Computed values

At the SG4 level, a slab cut parallel to the (10-10) plane of Cs2LaAgI6 (about 7 Å thick, with bromine in place of the outermost iodine) shows an E_vac − E_CBM of 2.1 eV. At the r2SCAN meta-GGA level, the (010) surface of RbGaP [C2/m] (5.9 Å film) shows an E_vac − E_CBM of 2.2 eV. According to r2SCAN meta-GGA, Ag_{Mg} (12-fold site) in anticotunnite Mg2Si (1 out of 16) has a substitution energy E_sub of 0.3 eV. At the HISS level, a (100)-oriented surface of Bi2CuO4 [I4/mmm, No. 139] (7.8 Å thin film) shows a vacuum work function of 5.6 eV. Experimentally, Bi2CuO4 (P4/ncc) has a work function of 5.79 eV (film, UPS secondary-electron cutoff). At the GLLB-SC level, a two-dimensional crystal of LiH2N [C2/c, No. 15] (1-layer-thick film) shows a computed E_g of 6.9 eV. At the HSE06 hybrid DFT level, a (100)-oriented surface of USi2 [I4_1/amd, No. 141] (5.8 Å thin film) shows a computed E_g of 0.0 eV. At the HSE06 hybrid DFT level, Va_{Sc}⁰ (site 2 of 2) in Sc2PbZrO6 [R3, No. 146] (70 atoms/cell) shows an average outward displacement of the defect's nearest neighbors of 0.253 Å and a maximum host-atom displacement Δr_max of 0.516 Å. At the HISS level, Cu3InSe4 [I-42m] shows a D(E) averaged from about 0.2 eV below to about 0.2 eV above E_F of 0.519 states/eV per atom. According to DFT-LDA, Si_{P} (site 2 of 2) in GaAl6P4As3 [Imm2, No. 44] (1 out of 8) (remark: doubtful: it includes the strain energy of another functional's geometry) has a substitution energy E_sub of 2.5 eV. At the HSE06+D3(BJ) level, HfVSe4 [P2_1/m, No. 11] shows a computed E_g of 0.0 eV. According to PBEsol+SOC, Gd_{Hf} in cotunnite HfO2 (doped with 12.5% gadolinium) has a computed maximum bandgap in the neighbourhood of the Fermi energy of 3.150 eV and a computed gap between the highest occupied and lowest unoccupied levels of 0.000 eV. When undoped HfO2 (phase not stated) is measured, the band gap is 5.8 eV (approximate). At the MS1 level, Hf3Co2Zn3 [P31m] shows a D(E) averaged from about 0.4 eV below to about 0.4 eV above E_F of 0.646 states/eV per atom. At the LDA+U level, the (110) surface of Co2P2O7 [C2/m] (15.0 Å film) shows a magnetic moment per atom of 0.5 μ_B/atom. According to HSE06 hybrid DFT, a (001) film of ZrNb2Mo2 (about 9 Å thick (on the ordered crystal's own axes), with Cr for the outermost Mo) has a magnetic moment per atom of 0.6 μ_B/atom. According to PET-OMat-S (machine-learned potential), HfPdNiAl [P6_3mc, No. 186] (remark: without LO-TO splitting) has an ω_max(Γ) of 327 cm-1. According to r2SCAN meta-GGA, Hf_{Nb} in ordered Ta0.5Nb0.5Mo3 [P4/mmm, No. 123] (1 out of 4) has a substitution energy E_sub of 0.2 eV. According to MS1, the (11-20) surface of TlTaF6 [R-3m] (3.9 Å film) has a computed E_g of 5.6 eV. At the DFT (PBEsol) level, a neutral Al-on-Cr antisite (next to 10 Al and 4 Cr) in CrAl [Pnma] (32-atom cell, Al-rich) (remark: doubtful) shows a formation energy of 0.6 eV. According to HISS, a sheet of WTe2 [P-6m2] (1 layer) has a computed smallest direct gap of 1.509 eV and a m_h* (harmonic average over directions) of 0.341 m_0. According to r2SCAN meta-GGA, Na substituting for V (site 2 of 4) in SrV4O10 [P-1] (1 in 8) has a length of lattice vector a of 6.161 Å, a cell length b of 7.301 Å, a c-axis length of 9.174 Å, an average bond length at the dopant site (5 nearest neighbors) of 2.229 Å and a relative change in volume per atom of 2.876 %. According to r2SCAN+rVV10, Al_{Ni}⁰ in NiAgCu4Al2 [R3m, No. 160] (32 atoms/cell) has a D(E) averaged from about 0.4 eV below to about 0.4 eV above E_F of 0.293 states/eV per atom. At the DFT (PBEsol) level, Ca substituting for Mg in Mg2NiAl3 [P63/mmc] (25% Ca) shows a D(E) averaged from about 0.4 eV below to about 0.4 eV above E_F of 0.366 states/eV per atom. At the PET-MAD-S 1.6 (machine-learned potential) level, Ru2ZnAl3 [P4/mmm, No. 123] shows a wavenumber of the lowest-lying optical phonon at the Brillouin zone centre (negative if imaginary) of 119.9 cm-1. At the r2SCAN meta-GGA level, S_{O} (site 2 of 2) in Ag3Cd2BiO6 [C2/m, No. 12] (1 out of 18) shows a length of lattice vector a of 5.861 Å, a cell length b of 10.24 Å, a c-axis length of 6.817 Å, an average bond length at the dopant site (4 nearest neighbors) of 2.488 Å and a relative change in volume per atom of 2.092 %.